Computed values

With DFT (PBEsol), we obtain for the V(Mg)⁰ defect (site 1 of 3) in tetragonal Mg3ZrIr4 (P4/mmm, tetragonal) (32-site supercell) a density of states within about 0.4 eV of the Fermi level of 0.524 states/eV per atom.
With PET-OMat-S (machine-learned potential), we obtain for orthorhombic Ni3P (Cmcm, orthorhombic) a formation energy of -0.44 eV per atom. As measured, Ni3P (I-4) has a formation enthalpy of -192 kJ/mol (give or take 0.021, interpolated from the trend with composition, by direct drop calorimetry).